DFT results

GGA-PBE run on rhombohedral CsGeBr₃ (space group R3m, rhombohedral) (remark: doubtful) finished: mean high-frequency relative permittivity = 4.052, static refractive index n(0) averaged over directions = 2.013
PBE+D3(BJ) run on ordered Ga₀.₅Al₀.₅Se₀.₅S₀.₅ (space group P3m1, trigonal), (0001)-plane biaxial strain: +2.4%, cell clamped out of plane (remark: doubtful) finished: mean high-frequency relative permittivity = 6.580, static refractive index n(0) averaged over directions = 2.565
GGA-PBE run on fluorite-type SiO₂ finished: mean high-frequency relative permittivity = 4.340 [observed: SiO2 (amorphous): electronic permittivity = 2.13 (293 K, square of refractive index)]
GGA-PBE run on anatase HfO₂ (space group I4₁/amd, tetragonal) finished: mean high-frequency relative permittivity = 4.121, static refractive index n(0) averaged over directions = 2.030, ne − no = -0.026 [observed: HfO2 (phase not stated): electronic permittivity = 4 (from refractive index squared), refractive index = 1.95 (infrared)]
GGA-PBEsol run on Na₄BaS₂Br₂ (space group P4/mmm, tetragonal) finished: mean high-frequency relative permittivity = 3.284, static refractive index n(0) averaged over directions = 1.812
GGA-PBEsol run on HfTiO4 (space group P4/mmm), on the lattice of HfZrO4 (remark: doubtful) finished: mean high-frequency relative permittivity = 8.001, static refractive index n(0) averaged over directions = 2.829 [observed: HfTiO4 (orthorhombic, Pbcn): refractive index = 2.08 (film, at 550 nm, as deposited, XPS Hf:Ti 0.48:0.52)]
GGA-PBEsol run on pyrite-type MgTe₂ (space group Pa-3, cubic), +3% equibiaxial strain in (111) (remark: doubtful) finished: mean high-frequency relative permittivity = 10.86, static refractive index n(0) averaged over directions = 3.296
GGA-PBE run on GaBAs₂ (space group P-4m2, tetragonal) (remark: doubtful) finished: mean high-frequency relative permittivity = 13.60
GGA-PBE run on NaMgAs (space group P4/nmm, tetragonal), +0.75% strain applied along the [001] axis (remark: doubtful) finished: mean high-frequency relative permittivity = 8.611
r²SCAN run on Sc₈InGaAl₂N₁₂ (space group P-1, triclinic), -3% equibiaxial strain in (001) (remark: doubtful) finished: mean high-frequency relative permittivity = 8.294, static refractive index n(0) averaged over directions = 2.880
r2SCAN+D3(BJ) run on WMoS4 (space group P-6m2) finished: mean high-frequency relative permittivity = 11.75
PBE+D3(BJ) run on CdHgBr4 (space group P-4m2), +1.5% biaxial strain in the (001) plane finished: mean high-frequency relative permittivity = 4.353
GGA-PBEsol run on chalcopyrite AgGaS₂ (space group I-42d, tetragonal), at 1 gigapascals (remark: doubtful) finished: mean high-frequency relative permittivity = 7.575, static refractive index n(0) averaged over directions = 2.752 [observed: AgGaS2 (chalcopyrite, I-42d) at ambient pressure: electronic permittivity = 5.7, refractive index = 2.4]
PBE+D2 run on CaF₂ (space group Fm-3m, cubic), +1% strain applied along the [001] axis finished: mean high-frequency relative permittivity = 2.281 [observed: unstrained CaF2 (fluorite, Fm-3m): electronic permittivity = 2.05 (300 K, FT-IR reflectivity and transmittance with Lorentz fit)]
LDA run on ordered Cd₀.₅Zn₀.₅S (space group P3m1, trigonal) (remark: doubtful) finished: mean high-frequency relative permittivity = 6.429
GGA-PBEsol run on cubic ZnS, (001)-plane biaxial strain: +2.4%, cell clamped out of plane finished: mean high-frequency relative permittivity = 6.104, static refractive index n(0) averaged over directions = 2.471 [observed: unstrained ZnS (cubic, F-43m): electronic permittivity = 5.13, refractive index = 2.35 (at 633 nm, bulk)]